DFT results

Q: What does PBE give for DyCr6In2Sn4 (Cmmm)?
A: The cell volume per atom is 19.2 Å3/atom.

Task: estimate the PBE+U result for silver cobalt oxide (R-3m).
Answer: cell volume per atom 10.7 Å3/atom

Q: What does rev-vdW-DF2 give for MoSeTe (P3m1)?
A: The cell volume per atom is 22.8 Å3/atom.

Q: What does PET-OMat-S+D3(BJ) (machine-learned potential) give for vacancy-ordered double perovskite rubidium hexabromostannate ((110) in-plane biaxial strain of +1%)?
A: The cell volume per atom is 34.5 Å3/atom.

Task: estimate the PBEsol result for MgSiNSb (P3m1) ([0001] axis strained uniaxially by +2%).
Answer: cell volume per atom 19.8 Å3/atom

Task: estimate the vdW-DF-cx result for LiAsBr4 (C2/m).
Answer: cell volume per atom 26.7 Å3/atom

Task: estimate the rev-vdW-DF2 result for ScAlB2N4 (P3m1).
Answer: cell volume per atom 8.7 Å3/atom

Task: estimate the PET-OMat-S (machine-learned potential) result for SnGe3 (P3m1) ((0001) in-plane biaxial strain of +0.8%).
Answer: cell volume per atom 27.4 Å3/atom

Q: What does r2SCAN give for VNb2TaO8 (Cmm2)?
A: The cell volume per atom is 11.6 Å3/atom.

Q: What does PET-OMAD-S (machine-learned potential) give for TiSi3O8 (Cmmm)?
A: The cell volume per atom is 8.5 Å3/atom.

Task: estimate the LDA result for nickel thiophosphate (C2/m) ((001) in-plane biaxial strain of -1%).
Answer: cell volume per atom 16.7 Å3/atom

Q: What does PET-OMat-S (machine-learned potential) give for ZrMoN2 (P-3m1) ([0001] axis strained uniaxially by -2%)?
A: The cell volume per atom is 11.2 Å3/atom.

Task: estimate the RPBE result for titanium (P6/mmm).
Answer: cell volume per atom 17.6 Å3/atom
As measured, Ti (P63/mmc) has a volume of 17.64 Å³/atom (diffraction).

Task: estimate the PET-OMAD-S+D3(BJ) (machine-learned potential) result for Ga2SeS (P-6m2).
Answer: cell volume per atom 21.6 Å3/atom

Q: What does PBE give for D03 triiron silicide?
A: The cell volume per atom is 11.0 Å3/atom.
In the lab, it shows a volume of 11.24 Å³/atom (diffraction).

Q: What does PET-OMAD-S (machine-learned potential) give for Tl2ClBr (Imma)?
A: The cell volume per atom is 33.5 Å3/atom.

Task: estimate the PBEsol result for HfMoCN (Pm) ((001) in-plane biaxial strain of +1%).
Answer: cell volume per atom 11.8 Å3/atom

Q: What does rev-vdW-DF2 give for LaTiAl4 (P6/mmm) ([11-20] axis strained uniaxially by +1.5%)?
A: The cell volume per atom is 20.1 Å3/atom.

Task: estimate the PBEsol result for CoNiB (Fmmm) (4 GPa).
Answer: cell volume per atom 8.3 Å3/atom

Q: What does PET-OMAD-S (machine-learned potential) give for WGePbO6 (P2) (2 GPa)?
A: The cell volume per atom is 17.2 Å3/atom.

Q: What does SCAN give for TaWN2 (P3m1) ([0001] axis strained uniaxially by +2%)?
A: The cell volume per atom is 12.2 Å3/atom.

Q: What does PBEsol give for lithium nitride hydride (I4_1/a)?
A: The cell volume per atom is 9.5 Å3/atom.
In experiments on Li4NH (I41/a), the volume is 9.79 Å³/atom (293 K, diffraction).

Task: estimate the PBEsol result for manganese(II) titanate-I.
Answer: cell volume per atom 10.6 Å3/atom
In experiments on it, the volume is 10.89 Å³/atom (diffraction).

Task: estimate the PBE result for Cr4GaAlC2 (P-6m2) (-0.5% biaxial strain in the (0001) plane).
Answer: cell volume per atom 11.0 Å3/atom

Task: estimate the PET-OMat-S (machine-learned potential) result for ZrTi2PdSi4 (Pm).
Answer: cell volume per atom 15.7 Å3/atom

Q: What does PET-OMat-S (machine-learned potential) give for TaNb5N6 (Pmm2) ((100) in-plane biaxial strain of +1%)?
A: The cell volume per atom is 11.2 Å3/atom.

Q: What does PBE give for AuFeV2O7 (C2)?
A: The cell volume per atom is 13.3 Å3/atom.

Task: estimate the SevenNet-l3i5 (machine-learned potential) result for wurtzite beryllium telluride (P6_3mc) ((0001) in-plane biaxial strain of -3.6%).
Answer: cell volume per atom 21.6 Å3/atom

Q: What does PET-OMat-S (machine-learned potential) give for rock-salt CrN (Fm-3m) (remark: not the ground state)?
A: The cell volume per atom is 8.8 Å3/atom.
Experiment gives CrN (Fm-3m) a volume of 8.92 Å³/atom (diffraction).

Task: estimate the MACE-MPA-0 (machine-learned potential) result for TiCu (P-6m2) (4.5 GPa).
Answer: cell volume per atom 14.0 Å3/atom
When TiCu (P4/mmm) at ambient pressure is measured, the volume is 14.08 Å³/atom (diffraction).

Q: What does SevenNet-0 (machine-learned potential) give for 8H-zinc sulphide ([0001] axis strained uniaxially by +1.5%)?
A: The cell volume per atom is 20.4 Å3/atom.
Measurements on unstrained ZnS (8-layer polytype, P63mc) find a volume of 19.71 Å³/atom (diffraction).

Task: estimate the PBEsol result for terbium dihydride (Fm-3m) ((111) in-plane biaxial strain of -1.5%) (remark: not the ground state).
Answer: cell volume per atom 11.3 Å3/atom
Measurements on unstrained TbH2 (Fm-3m) find a volume of 12.03 Å³/atom (diffraction).